Calculated properties

With hybrid DFT (HSE06), we obtain for rhombohedral lanthanum gallate [R-3c] (+1.5% biaxial strain in the (0001) plane) a calculated smallest direct gap of 5.282 eV. In the lab, unstrained LaGaO3 (Pnma) shows a band gap of 4.4 eV.